Calculated properties

formula & space group & theory & mean atomic volume [Å3/atom] & expt. \\
\hline
tolbachite (CuCl2) & C2/m & rev-vdW-DF2 & 22 & volume 21.92 Å³/atom (diffraction) \\
NbF$_{5}$ (niobium pentafluoride) & C2/m, #12 & PET-MAD (a learned potential that was trained on r2SCAN), at its own relaxed structure and not DFT's & 14 & volume 14.72 Å³/atom (diffraction) \\